Calculated properties

Ti8Co2CuC8 (P4/nmm) by r2SCAN meta-GGA -> volume 10 Å³/atom
T′-Nd2CuO4 (I4/mmm) by r2SCAN meta-GGA (remark: 4f moments left out) -> largest atomic moment 0.48 μB, magnetisation 0.00 T, lead of parallel spins over the best other order -44 meV per magnetic atom [measured: ordered moment 1.3 μB (for Nd, roughly, at 0.4 K, by neutron scattering, on a single crystal)]
hexagonal NaMoRe2O6 (P6_3/mcm) by r2SCAN meta-GGA -> volume 12 Å³/atom
monoclinic BiAuO(SO4) (P2_1/c) by r2SCAN+rVV10 -> volume 15 Å³/atom
rhombohedral Si2OI6 (R-3) by r2SCAN meta-GGA -> shear modulus 1 GPa, Young's modulus 3 GPa
orthorhombic Al2VO4 (Pmmn) by HSE06 hybrid DFT -> formation energy -2.9 eV/atom
Zn4PF5 (P2) by r2SCAN+rVV10 -> magnetic moment 0.0 μB/atom
NiSi3 (P63/mcm) by r2SCAN meta-GGA -> density 3.84 g/cm³, energy above competing phases 544 meV/atom, cohesive energy 4.38 eV/atom, states at Fermi level 0.47 per eV per atom
tetragonal Fe2CuAl2 (I4/mmm), double counting: fixed, bands: pbesol, kelvin: 600 by PBEsol+DMFT at 600 K with a fixed double counting -> magnetic ions' share of the states at the poorer edge of the gap by DMFT, taken as 0 if there is no gap or a wide band sets it 0.00 %
ZnBe3Se4 (P-43m) by r2SCAN meta-GGA -> formation energy -0.9 eV/atom
Ca2MnAsO6 (Cc) by r2SCAN meta-GGA -> density 4.68 g/cm³, energy above competing phases 100 meV/atom, cohesive energy 5.11 eV/atom
monoclinic Ba7Ir2O12(O2) (C2) by r2SCAN meta-GGA -> formation energy -2.2 eV/atom